Computed values

r²SCAN gives a neutral O vacancy defect (Vac_O) (next to 2 Sc) in trigonal Ba3Sc2WO9 (P-3m1) (30-atom supercell) a mean outward shift of the defect site's first shell of neighbours of 0.168 Å and a largest shift of a host atom of 0.170 Å.
PET-MAD-S 1.6 (machine-learned potential) gives neutral antisite Cu on the Ta sublattice (Cu_Ta) (next to 8 Al and 4 Cu) in tetragonal Ta2CuAl5 (P4/mmm) (vs. pure elements, 32 atoms/cell) a defect formation energy of 1.24 eV.
PET-OMat-S (machine-learned potential) predicts that a Zr atom occupying a Hf lattice site (Zr_Hf) in tetragonal Sc4HfN4 (I4/m) (1-in-4 replacement) has a substitution energy of 0.05 eV.
HSE06 predicts that trigonal CaAg2S2 (P-3m1) has a calculated smallest direct gap of 1.841 eV.
LDA gives a Ni atom occupying a Co lattice site (Ni_Co) in full-Heusler MnCo2Al (doped with 25% nickel) a density of states within about 0.4 eV of the Fermi level of 0.617 states/eV per atom, a spin polarisation near the Fermi level of 34.39 %, a net spin moment of the cell of 8.689 μB and a largest spin moment on one atom of 2.740 μB.
optPBE-vdW gives a 2D sheet of WMo2O8 a density of states within about 0.4 eV of the Fermi level of 0.283 states/eV per atom.
LDA predicts that a Nb atom occupying a W lattice site (Nb_W) (site 1 of 3) in monoclinic Ta3W3Mo (Cm) (1-in-12 replacement) has a density of states within about 0.4 eV of the Fermi level of 0.677 states/eV per atom.
MS-PBEl gives triclinic ordered Ni2BiSbAs1.5P0.5 (P1) (remark: doubtful: it includes the strain energy of another functional's geometry) an energy of mixing from Ni2BiSbAs2 and Ni2BiSbP2 in the P21 structure of 0.995 meV/atom.
HSE06 predicts that a (101) film of ZrRh5Al4 (about 9 Å thick (on the ordered crystal's own axes), with Mg for the outermost Al) has a calculated band gap of 0.00 eV.
EAM (force field) predicts that monoclinic Fe3Pd3PtNi2 (Cm) has a transverse speed of sound in a polycrystal of 1.999 km/s and an elastic Debye temperature of 286.3 K.
r²SCAN predicts that monoclinic CdHg2S3 (Cc) has a mean electron mass of 0.04 m_e.
PBEsol predicts that In substituting for Co (site 2 of 2) in Co2B2O5 (P-1) (1 in 8) has a net spin moment of the cell of 20 μB and a largest spin moment on one atom of 2.468 μB.
r²SCAN predicts that orthorhombic V2AuS4(110) surface (Imm2) (thickness t = 15.3 Å) has a calculated band gap of 0.00 eV.
LAK predicts that triclinic TlHgInBr5Cl (P1) (remark: doubtful) has a mean electron mass of 0.90 m_e.
BLYP+SOC predicts that AlB2-type chromium diboride (P6/mmm) has a density of states within about 0.2 eV of the Fermi level of 0.865 states/eV per atom, a largest spin moment on one atom of 0.818 μB and a largest orbital moment on one atom, in size of 0.015 μB. Measurements on it find an ordered moment of 0.5 μB (hexagonal C32 (AlB2-type), single crystal, for Cr, neutron scattering).
r²SCAN predicts that rhombohedral Mg3Hf2(11-20) surface (R-3m) (thickness t = 9.5 Å) has a density of states within about 0.2 eV of the Fermi level of 0.703 states/eV per atom.
r2SCAN+D3(BJ) predicts that Re substituting for Ga in beta-GaS (P63/mmc) (1 in 16) has a lattice constant a of 3.586 Å, a lattice constant c of 15.40 Å, a mean distance from the doped site to its 4 nearest neighbours of 2.311 Å and a change in volume per atom of -0.338 %.
r2SCAN+rVV10 gives a P atom occupying an O lattice site (P_O) (next to 4 Ta) in trigonal Mg3Ta6O11 (P-3m1) (1-in-22 replacement) a substitution energy of 6.71 eV.
r2SCAN+rVV10 predicts that a Cl atom occupying a P lattice site (Cl_P) (3-fold site) in hexagonal Y2Ni12P7 (P-6) (1-in-14 replacement) has a substitution energy of 1.16 eV.
HSE06 predicts that tetragonal AuGeP2(110) surface (I-42d) (thickness t = 7.8 Å) has an electron affinity of 4.97 eV.
r2SCAN+rVV10 predicts that a neutral Zn vacancy defect (Vac_Zn) in tetragonal CoPd6Zn (P4/mmm) (vs. pure elements, 32 atoms/cell) (remark: doubtful: it includes the strain energy of another functional's geometry) has a defect formation energy of 2.68 eV.
MS-B86bl predicts that hexagonal SrPtSb(11-20) surface (P-6m2) (thickness t = 9.0 Å) (remark: doubtful: it includes the strain energy of another functional's geometry) has a surface energy of 0.86 J/m2.
MACE-MPA-0 (machine-learned potential) predicts that tetragonal NiAl5(110) surface (P4/mmm) (thickness t = 9.9 Å) has a surface energy of 1.11 J/m2.
r²SCAN gives a Se atom occupying a Te lattice site (Se_Te) (site 2 of 2) in hexagonal ScTe (scandium monotelluride) (P6_3/mmc) (1-in-16 replacement) a density of states within about 0.4 eV of the Fermi level of 0.670 states/eV per atom.